MnCo2AgN (P4/mmm) by PET-OMat-S (machine-learned potential) → compression modulus 154 GPa
MgBeGeSiAs4 (I-4) by DFT-HSE06 → electron band mass 0.31 mₑ
Hf3CP2 (Immm) by DFT-HSE06 → DOS near E_F (about ±0.2 eV) 0.281 states/eV per atom
Ca3As2P (P-62m), +0.75% uniaxial strain along [0001] by SevenNet-0 (machine-learned potential) → lowest zone-center optical phonon frequency (negative if imaginary) 72.35 1/cm
VW7 (P4/mmm) by DFT-HSE06 → calculated band-gap energy 0.00 eV
PbB2O3F2 (P31m) by r2SCAN+rVV10 → formation energy per atom -2.64 eV per atom
BaSi6N8O (Imm2), at 9 GPa by DFT-r2SCAN → largest Ba–ligand distance in the first coordination shell 2.778 angstrom, volumetric strain -4.598 %
HfTiAsP (P-6m2) by DFT-PBEsol → calculated band-gap energy 0.00 eV
MnRu3Sn8 (P422) by DFT-PBEsol (remark: doubtful: the cell and its end members may not have kept one structure) → excess enthalpy over a mechanical mixture of I4/mcm MnSn2 and I4/mcm RuSn2 -2.856 meV atom⁻¹
MgCd3Zn3Te7 (R3m) by DFT-r2SCAN → directionally averaged hole effective mass (harmonic mean) 0.279 mₑ
Cs2PdSe2 (Immm) by DFT-r2SCAN → average volume per atom 32.8 Å³/atom
Ta2O5 (Pmmn), -1.6% biaxial strain in the (100) plane by DFT-r2SCAN → average volume per atom 13.5 Å³/atom; vs experiment: unstrained Ta2O5 (Pmmm): volume 12.73 Å³/atom (diffraction)
Ta2BeCo3 (R-3m) by DFT-PBEsol → average volume per atom 11.9 Å³/atom
Nb4SiGeC2 (P-6m2) by DFT-PBEsol → DOS near E_F (about ±0.2 eV) 0.385 states/eV per atom, Hill shear modulus 106.3 GPa, Hill-averaged Young's modulus 273.2 GPa, elastic stiffness c11 308.9 GPa, elastic stiffness c12 138.7 GPa, elastic stiffness c13 179.9 GPa
RbAu2PS4 (I222) by HISS+SOC → lowest zone-center optical phonon frequency (negative if imaginary) 24.70 1/cm
TiAgCo4 (F-43m) by DFT-PBEsol (remark: doubtful; without LO-TO splitting) → ω_max(Γ) 387 1/cm
Ni5Ag (P4/mmm) by DFT-r2SCAN → formation energy per atom 0.14 eV per atom
Cd4MgBeS2Se4 (Cm) by PET-OMat-S (machine-learned potential) → transverse elastic wave velocity in the polycrystal 1.984 km/s, Debye temperature Θ_D from the average sound velocity 224.2 K
YNbO4 (P2/c), +1.2% uniaxial strain along [100] by HISS → lowest zone-center optical phonon frequency (negative if imaginary) 146.4 1/cm
Sr2CaSnTe3Se (Pm) by rSCAN (remark: doubtful: it includes the strain energy of another functional's geometry) → formation energy per atom -1.58 eV per atom
Sr2RuAlO6 (Fm-3m), +1% biaxial strain in the (001) plane by HSE12s (remark: not the ground state; without LO-TO splitting) → ω_max(Γ) 855 1/cm
trigonal BaSi2, -1.5% biaxial strain in the (10-10) plane by SOGGA → lowest zone-center optical phonon frequency (negative if imaginary) 152.2 1/cm
Mg3Ca (I4/mmm), on the lattice of Mg3Y by r2SCAN+SOC → DOS near E_F (about ±0.2 eV) 0.575 states/eV per atom
yavapaiite-type BaZrP2O8 by DFT-r2SCAN → average volume per atom 15.0 Å³/atom